Calculated properties

## MgZnTi2O6 (Cm)
rigid-ion Morse (force field) results
remark: doubtful: it relaxed to a cell whose proportions differ from the given one's by over 8%
bulk modulus B: 97 GPa

## tetragonal Hf2Rh (I4/mcm, #140)
PBEsol results
average DOS within approximately ±0.2 eV of the Fermi level: 1.301 states/eV per atom
single-crystal elastic constant C11: 183.9 GPa
single-crystal elastic constant C12: 196.6 GPa
single-crystal elastic constant C13: 91.38 GPa
single-crystal elastic constant C33: 169.1 GPa
single-crystal elastic constant C44: 0.89 GPa

## ScBN2 (R3m), on the lattice of InBN2
rSCAN results
CBM effective mass: 1.56 m_e

## tetragonal TiTaN2 (P4/mmm, #123)
PET-OMat-S (machine-learned potential) results
volume: 10 Å³ per atom

## pyrochlore Cd2Sb2O7
WC results
calculated minimum direct band gap: 0.481 eV

## Ga4Al2P3Sb3 (P-4m2)
LDA results
formation energy: -0.3 eV per atom

## orthorhombic FeNiB2 (Amm2, #38), +1.5% uniaxial strain along [100], other dimensions held
PBE results
average DOS within approximately ±0.2 eV of the Fermi level: 0.395 states/eV per atom
⟨vF⟩: 3.407 10⁵ m/s
spin polarisation of the electronic states near the Fermi level: 10.24 %
largest atomic spin magnetic moment: 1.190 μ_B
energy relative to the unstrained structure: 2.412 meV per atom
tension-positive uniaxial stress: 6.347 GPa

## thortveitite-type In2Ge2O7, +1% uniaxial strain along [001]
r2SCAN+rVV10 results
volume: 13 Å³ per atom
experimental value: unstrained In2Ge2O7 (C2/m): volume 12.54 Å³/atom (diffraction)

## tetragonal RbCuVN2 (P-4m2, #115)
MACE-MPA-0 (machine-learned potential) results
lowest zone-center optical phonon frequency (negative if imaginary): 37.31 1/cm

## rock-salt ScN, +2.4% uniaxial strain along [110], other dimensions held
PBEsol results
lowest zone-center optical phonon frequency (negative if imaginary): 260.5 1/cm

## orthorhombic Cu2AuAg (Pmm2, #25)
SevenNet-0 (machine-learned potential) results
bulk modulus B: 117 GPa

## tetragonal HfO2, +3% uniaxial strain along [100]
PBE results
cell length c: 5.259 Å
crystallographic density Dx: 10.12 g cm⁻³
avg. NN distance rNN: 2.068 Å
d_min(Hf–first shell): 2.053 Å
longest center-to-vertex distance in the Hf coordination polyhedron: 2.098 Å
mean lateral strain ε_lat: -0.948 %
experimental value: unstrained HfO2 (phase not stated): density 10.2 g/cm³

## monoclinic Si5GeN8 (Pm, #6), +1.5% biaxial strain in the (001) plane, other dimensions held
GFN1-xTB (tight binding) results
CBM effective mass: 0.94 m_e

## monoclinic Si4Sb3Br3 (P21/m, #11)
rev-vdW-DF2 results
crystallographic density Dx: 4.031 g cm⁻³
avg. NN distance rNN: 2.504 Å
lattice parameter a: 10.38 Å
b lattice parameter: 4.012 Å
cell length c: 14.57 Å
interaxial angle β in the conventional cell: 103.1 degrees

## C15 YIr2 (Fd-3m, #227)
MACE-MPA-0 (machine-learned potential) results
formation energy: -0.8 eV per atom
experimental value: formation enthalpy -178.2 kJ/mol (powder, direct synthesis calorimetry at 1473 K)

## trigonal Pb3In2S6 (P3m1, #156)
LDA results
formation energy: -0.5 eV per atom

## GeSiC2 (P-6m2), +0.5% uniaxial strain along [0001]
PBE+D3(BJ) results
lowest zone-center optical phonon frequency (negative if imaginary): 48.08 1/cm
mean clamped-ion dielectric constant: 9.092
static refractive index n(0) averaged over directions: 3.015

## rhombohedral YSc2In2N5 (R3m, #160), +1% biaxial strain in the (0001) plane
PET-MAD-S 1.6 (machine-learned potential) results
volume: 13 Å³ per atom

## alpha-CsPbI3 (Pm-3m)
PBEsol results
lattice parameter a: 6.256 Å
crystallographic density Dx: 4.889 g cm⁻³
avg. NN distance rNN: 3.387 Å
experimental value: a = 6.289 Å (cubic perovskite)

## Mo4SSe7 (P3m1), +1% biaxial strain in the (0001) plane
r2SCAN+D3(BJ) results
out-of-plane strain ε⊥ for the (0001) orientation: -0.407 %

## monoclinic ZnAl6SiN8 (Pm, #6), +1.5% biaxial strain in the (010) plane
PET-OMat-S (machine-learned potential) results
energy relative to the unstrained structure: 5.867 meV per atom
average in-plane normal stress (+ tensile, − compressive): 5.786 GPa

## RuRh (C2), at 12 GPa
r²SCAN results
average DOS within approximately ±0.2 eV of the Fermi level: 0.871 states/eV per atom

## monoclinic CSi2O6 (C2, #5)
r²SCAN results
calculated band gap Eg: 7.2 eV

## w-BN
SevenNet-l3i5 (machine-learned potential) results
remark: without LO-TO splitting
highest optical phonon frequency at Γ: 1203 1/cm
experimental value: BN (hexagonal, P63/mmc): highest zone-centre phonon 1370 cm⁻¹ (Lorentz oscillator parameters from literature infrared data)